Computed values

At the optB88-vdW level, Ir$_2$RuSi$_2$ in P$\bar{3}$m1 shows a density of electronic states g(E) within roughly 0.2 eV on either side of the Fermi level of 0.565 states/eV per atom.
According to HSE06, MnMoO4 in P4/nbm (remark: not the ground state) has a max. atomic spin moment m$_s$ of 4.599 μ_B and a median energy of optical excitations of 7.406 eV.
At the rev-vdW-DF2 level, BrI in Cmcm ((001)-plane biaxial strain: -3%) (remark: doubtful: it relaxed to a cell whose proportions differ from the given one's by over 8%) shows an electron band mass of 0.94 mₑ.
At the r²SCAN+D3(BJ) level, GaS in P-3m1 shows a cell volume per atom of 21.6 Å³/atom. Measurements on GaS (P63/mmc) find a volume of 21.57 Å³/atom (diffraction).
According to MACE-MPA-0 (machine-learned potential), AuMn$_5$ in Cmmm has a cell volume per atom of 12.9 Å³/atom.
At the GGA-PBEsol level, Ru$_2$As$_2$TeSe in P$\bar{1}$ (pressure: 2 GPa) shows a cell volume per atom of 18.3 Å³/atom.
At the LDA level, Zr$_4$C$_2$PSe in P$\bar{6}$m2 (lattice fixed to that of Ti$_4$C$_2$PSe) shows a density of electronic states g(E) within roughly 0.2 eV on either side of the Fermi level of 0.346 states/eV per atom.
At the r²SCAN level, Ta$_2$GaScO$_8$ in Cm shows a computed VBM–CBM gap of 4.27 eV.
At the PET-MAD-S 1.6 (machine-learned potential) level, Ag$_8$Au in I4/mmm ((001)-plane biaxial strain: +0.5%) shows a cell volume per atom of 17.5 Å³/atom.
At the r²SCAN level, PbSnRh$_6$ in C2/m (Cmmm atomic arrangement) shows a cell volume per atom of 15.4 Å³/atom.
According to optB86b-vdW+U, CuNCO in Cmcm has a directionally averaged hole effective mass (harmonic mean) of 1.187 mₑ.
At the GGA-PBEsol level, Al$_3$B$_2$Sb$_5$ in I$\bar{4}$m2 ((001)-plane biaxial strain: -1.5%) shows an E(ε) − E(0) of 3.917 meV atom⁻¹ and a ⟨σ$_∥$⟩ (tension positive) of -1.744 GPa.
According to GGA-PBEsol, Ni$_8$Ru in I4/mmm has a net spin moment of 0.61 μB/atom.
According to r²SCAN+D3(BJ), Sn$_2$TiS$_3$Se$_3$ in R3 (-2% uniaxial strain parallel to [11$\bar{2}$0]) has an E(ε) − E(0) of 3.085 meV atom⁻¹ and a stress along the uniaxial loading direction (positive for tension) of -2.022 GPa.
At the r²SCAN+rVV10 level, cubic SrVO3 in Pm-3m shows a density of electronic states g(E) within roughly 0.2 eV on either side of the Fermi level of 0.293 states/eV per atom, a spin polarization around the Fermi energy of 89.33 % and a max. atomic spin moment m$_s$ of 0.875 μ_B.
At the r²SCAN level, Zn$_6$ZrY$_5$ in Immm shows a cell volume per atom of 21.8 Å³/atom.